We ran PBEsol0 on YScAl$_{2}$O$_{6}$ [P-3m1, No. 164] and found that its calculated E$_{g}$ is 6.29 eV. We ran PBE on NiAs-type TiS (+1.6% strain along [0001], no Poisson relaxation) and found that its calculated E$_{g}$ is 0.00 eV. We ran rev-vdW-DF2 on HfNbO4 [P-4m2] (+2% biaxial strain in the (001) plane, other dimensions held) and found that its calculated E$_{g}$ is 0.00 eV. We ran HSE06@PBE on Al2PAs [R3m] and found that its calculated E$_{g}$ is 2.10 eV. When HfZrTi$_{2}$O$_{8}$ [Pm, No. 6] ((001) in-plane biaxial strain of -0.8%) is calculated with PBEsol, the calculated E$_{g}$ is 3.32 eV. When a sheet of SrBiO2F is calculated with HSE06@PBE, the calculated E$_{g}$ is 2.12 eV. We ran PBEsol on Ni$_{3}$Cu$_{3}$Sn$_{2}$ [R3m, No. 160] (P = 6 GPa) and found that its calculated E$_{g}$ is 0.00 eV. When hexagonal WO$_{3}$ [P6/mmm, No. 191] ([1-100] axis strained uniaxially by +1%) is calculated with RPBE, the calculated E$_{g}$ is 0.56 eV. In experiments on WO3 (hexagonal, P6/mmm), the optical gap is 3.17 eV (nanostructure, hydrothermal nanosheet film grown with 20% ethanol, UV-Vis Tauc plot). When WTiO$_{4}$ [Cmmm, No. 65] ([100]–[001] shear strain: +1.2%) is calculated with vdW-DF-C09, the calculated E$_{g}$ is 0.00 eV. We ran PBE+SOC on HfWO5 [I4mm] (at 20 GPa) and found that its calculated E$_{g}$ is 1.52 eV. We ran PBE on Cd$_{2}$HfZrO$_{6}$ [Fm-3m, No. 225] and found that its calculated E$_{g}$ is 0.00 eV. When In$_{2}$GaAlP$_{4}$ [Cm, No. 8] is calculated with HSEsol, the calculated E$_{g}$ is 1.99 eV. In experiments on Al0.25Ga0.25In0.5P (alloy, F-43m), the band gap is 2.25 eV (disordered alloy, at direct-indirect crossover composition). We ran GW (G0W0@PBE) on HgBr2 [P42/nmc] (-3% biaxial strain in the (001) plane) and found that its calculated E$_{g}$ is 2.46 eV. Experimentally, unstrained HgBr2 (Cmc21) has a band gap of 3.6 eV. When InGaAl2O6 [Cm] (+1.5% biaxial strain in the (010) plane) is calculated with PBE0@PBE, the calculated E$_{g}$ is 5.05 eV. When Al$_{4}$P$_{2}$AsSb [P-42m, No. 111] ([110] axis strained uniaxially by -1.2%) is calculated with PBE, the calculated E$_{g}$ is 0.49 eV. We ran AM05 on CsCl-type LaZn [Pm-3m, No. 221] and found that its calculated E$_{g}$ is 0.00 eV. In the lab, it shows a band gap of 0 eV (B2, a metal, no gap). When CrNbO$_{4}$ [Cmmm, No. 65] (+2.25% strain along [010], no Poisson relaxation) is calculated with revPBE, the calculated E$_{g}$ is 0.00 eV. Experimentally, unstrained CrNbO4 (alloy, P42/mnm) has a band gap of 2.39 eV (UV-vis diffuse reflectance). When a 2D slab of Bi$_{2}$Te$_{2}$Se is calculated with HSE06, the calculated E$_{g}$ is 1.70 eV. When TaSbBr [P3m1, No. 156] is calculated with PBE+D3(BJ), the calculated E$_{g}$ is 0.00 eV. We ran LDA on cubic Na$_{3}$Bi and found that its calculated E$_{g}$ is 0.00 eV. Experiment gives Na3Bi (bilayer (two triple layers), (001) oriented, P63/mmc) a band gap of 0.41 eV (few layers, film, 2 layers, 5 K, scanning tunnelling spectroscopy). We ran GW (G0W0@LDA) on rock salt NaBr [Fm-3m, No. 225] (P = 3 GPa) and found that its calculated E$_{g}$ is 6.89 eV. When NaBr (rock-salt, Fm-3m) at ambient pressure is measured, the band gap is 7.5 eV (approximate). When Cd3In [I4/mmm] (at 8 GPa) is calculated with LDA, the calculated E$_{g}$ is 0.00 eV. When SnGeBi4S8 [C2/m] is calculated with vdW-DF-C09, the calculated E$_{g}$ is 0.33 eV. We ran GLLB-SC on zinc blende ZnSe ((001) in-plane biaxial strain of -1%) and found that its calculated E$_{g}$ is 2.37 eV. Experiment gives unstrained ZnSe (F-43m) a band gap of 2.8 eV (0 K). We ran LDA on epsilon-GaSe ([11-20] axis strained uniaxially by -1.2%) and found that its calculated E$_{g}$ is 0.69 eV. Experimentally, unstrained GaSe (P-6m2) has a band gap of 2.03 eV (300 K, quoted from Bube 1960). When ordered NiCl$_{1.5}$Br$_{0.5}$ [C2/m, No. 12] (+3% biaxial (001) strain at constant perpendicular cell length) is calculated with rev-vdW-DF2, the calculated E$_{g}$ is 0.59 eV. When ScAlO$_{3}$ [Imma, No. 74] is calculated with r2SCAN, the calculated E$_{g}$ is 4.00 eV. When GeTiO4 [P312] (+0.5% biaxial strain in the (0001) plane) is calculated with WC, the calculated E$_{g}$ is 3.95 eV. We ran r2SCAN on ordered Ge$_{1.5}$Si$_{1.5}$N$_{4}$ [Cc, No. 9] and found that its calculated E$_{g}$ is 3.95 eV. We ran PBEsol on a 2D slab of HfW$_{2}$S$_{3}$Se$_{3}$ (in-plane ε$_{xx}$ = ε$_{yy}$ = +1%) and found that its calculated E$_{g}$ is 0.29 eV. When ordered Ga$_{0.5}$Al$_{0.5}$N [Pm, No. 6] is calculated with HSE06@PBE, the calculated E$_{g}$ is 3.79 eV. When CuAsBr$_{4}$ [C2/m, No. 12] is calculated with HSE06, the calculated E$_{g}$ is 1.47 eV.